Experimentally, Mg (P63/mmc) has a volume of 23.24 Å³/atom (diffraction). Within rSCAN, alpha-elemental magnesium is found to have a mean atomic volume of 22 Å³/atom. tetragonal TaMoC2 (P4/mmm) was studied in PET-MAD-S 1.6 (machine-learned potential), where its mean atomic volume equals 11 Å³/atom. Within MACE-MPA-0 (machine-learned potential), trigonal Pb5C3Ge2 (P3m1) (at 3 GPa) is found to have a mean atomic volume of 22 Å³/atom. Within DFT-PBEsol, monoclinic Rb2Mg8YLuSb8 (C2/m) (-1% biaxial strain in the (001) plane) is found to have a mean atomic volume of 29 Å³/atom. trigonal MgGeN2 (magnesium germanium nitride) (P3m1) (at 8 GPa) was studied in DFT-PBEsol, where its mean atomic volume equals 11 Å³/atom. Within MACE-MPA-0 (machine-learned potential), tetragonal LaGe2TaO8 (I-4m2) is found to have a mean atomic volume of 13 Å³/atom. orthorhombic SiGe (Pmma) (at 6 GPa) was studied in DFT-PBE, where its mean atomic volume equals 21 Å³/atom. orthorhombic Cs2PbO3 (Cmc21) (at 1 GPa) was studied in PET-MAD-S 1.6 (machine-learned potential) (remark: doubtful), where its mean atomic volume equals 22 Å³/atom. Within GFN1-xTB (tight binding), orthorhombic GeSi3 (Pmc21) is found to have a mean atomic volume of 23 Å³/atom. Within PET-OMAD-S (machine-learned potential), tetragonal PbSnCdS3 (I4mm) is found to have a mean atomic volume of 23 Å³/atom. Cd4SeTe3 (P3m1) was studied in DFT (r2SCAN), where its mean atomic volume equals 34 Å³/atom. Within PET-OMat-S (machine-learned potential), Co3PdMn3 (R3) is found to have a mean atomic volume of 12 Å³/atom. Within EAM (force field), trigonal Co5Ag6Cu (P3m1) is found to have a mean atomic volume of 14 Å³/atom. Within DFT-PBE, rhombohedral Hf6TaC7 (R-3m) is found to have a mean atomic volume of 12 Å³/atom. cubic Na2PtI6 (Fm-3m) was studied in PET-OMat-S (machine-learned potential), where its mean atomic volume equals 39 Å³/atom. half-Heusler TaFeSb (F-43m) (+1% biaxial strain in the (001) plane) was studied in DFT-PBEsol, where its mean atomic volume equals 17 Å³/atom.